Calculated properties

According to r2SCAN+rVV10, Al2 Ge1 Te1 in I-42d has a calculated band gap Eg of 1.3 eV.
At the DFT (r2SCAN) level, B7 H26 Li5 in P21/c shows a volume per atom of 8 Å³/atom.
According to the learned potential PET-MAD, at its own relaxed structure and not DFT's, P2 Sr3 in Pnma has an equilibrium volume predicted by a machine-learned interatomic potential of 33.16 Å³/atom, a MLFF-predicted E_form after MLFF relaxation of -1.232 eV per atom and a formation energy with respect to competing phases, with relaxations and energies from the same ML interatomic potential of 56 meV/atom. Experimentally, P2 Sr3 (phase not stated) has a formation enthalpy of -152 kcal/mol (298 K).
According to DFT (r2SCAN), V2GaSn in P-1 has a volumetric mass density of 7.17 g/cc, an energy relative to the most stable decomposition products of 28 meV/atom, an E_coh of 4.05 eV per atom and an electronic DOS g(EF) of 0.42 per eV per atom.
According to r2SCAN+rVV10, TlInO2(OH)2 in Pm has a volume per atom of 11 Å³/atom.
According to DFT (r2SCAN), C5 Nb4 Ta2 in C2/m has a calculated band gap Eg of 0.0 eV.
At the hybrid DFT (HSE06) level, Cu1 F7 Na1 V1 in C2/c shows a net magnetization of 0.0 Bohr magnetons per atom.
According to DFT (r2SCAN), a (11-23)-oriented Cs2 F1 I1 surface in R-3m has a surface energy σ of 0.1 J m⁻².
At the DFT (r2SCAN) level, Ba7 Ir5 Ni5 O30 Rb3 in R3m shows a calculated band gap Eg of 0.0 eV.
At the DFT (r2SCAN) level, Al1 Mn4 Nb1 Ti2 in P4/mmm shows a volume per atom of 14 Å³/atom.
At the DFT (r2SCAN) level, Cu7 Sn1 in Pmmn (NM calculation) shows a volumetric mass density of 8.93 g/cc, an E_coh of 3.79 eV per atom and an electronic DOS g(EF) of 0.309 per eV per atom.
According to r2SCAN+rVV10, a (001)-oriented Au1 Cs1 K1 Pb3 Rb1 Sn1 surface in Pmn21 has a surface energy σ of 0.3 J m⁻².
At the r2SCAN+rVV10 level, Be1 Cd1 Se2 in Pna21 shows a net magnetization of 0.0 Bohr magnetons per atom.
According to r2SCAN+rVV10, Cr2 Se5 Sn1 in C2/m (remark: the magnetic order is undecided) has a maximum local moment m_max of 2.87 μB, a magnitude of the spin polarization at the Fermi level of 0.00 % and an energy advantage of parallel spin alignment over the best alternative arrangement of -3 meV per magnetic atom.
At the DFT (r2SCAN) level, wurtz-stannite Cu2MgSiS4 shows a volume per atom of 19 Å³/atom. Experimentally, it has a volume of 18.83 Å³/atom (293 K, diffraction).
At the r2SCAN+U level, La2Co2O5 in Pnma shows a volume per atom of 14 Å³/atom.